First-principles data

## chalcopyrite CuGaTe2 in I-42d, molybdenum replacing copper, substituted fraction x = 1/16
hybrid DFT (HSE06) results
computed largest spacing between adjacent energy levels near the Fermi level: 1.070 eV
computed electronic gap between occupied and empty levels: 0.000 eV
expt.: undoped CuGaTe2 (chalcopyrite, I-42d): band gap = 1.23 eV

## ordered Sc0.2Al0.8N in I-4m2
hybrid DFT (HSE06) results
computed largest spacing between adjacent energy levels near the Fermi level: 3.812 eV
computed electronic gap between occupied and empty levels: 3.812 eV
expt.: Sc0.2Al0.8N (alloy, P63mc): band gap = 5.0 eV (film, absorption edge from spectroscopic ellipsometry)